Calculated properties

Compound & Symmetry & experiment & Theory & C44 [GPa] & Poisson's ratio from the Hill-averaged bulk and shear moduli & Polycrystalline longitudinal elastic wave velocity vl [km s⁻¹] & S-wave velocity of the polycrystalline material [km s⁻¹] & Debye temperature (elastic) [K] \\
\hline
tetragonal PdO & P42/mmc & - & r2SCAN & 26.49 & 0.406 & 5.320 & 2.120 & 307.8 \\
ScCaAgF₆ & P3, trigonal & - & PET-MAD-S 1.6 (machine-learned potential) & 51.42 & 0.326 & 5.765 & 2.926 & 430.9 \\
Ag₅Pt₃ & R3̄m, rhombohedral & - & PET-OMAD-S (machine-learned potential) & 37.17 & 0.356 & 3.998 & 1.892 & 252.5 \\
cadmium tin arsenide (CdSnAs₂) & P4̄m2, tetragonal & CdSnAs2 (I-42d): transverse speed of sound 2.06 km/s; CdSnAs2 (chalcopyrite, I-42d): Debye temperature 228 K (ceramic, calorimetric, heat capacity) & PBEsol & 30.70 & 0.320 & 3.881 & 1.999 & 219.3 \\
Ag₂RuSc₂ & I4/mmm, tetragonal & - & PET-OMat-S (machine-learned potential) & 49.22 & 0.310 & 4.630 & 2.431 & 308.3 \\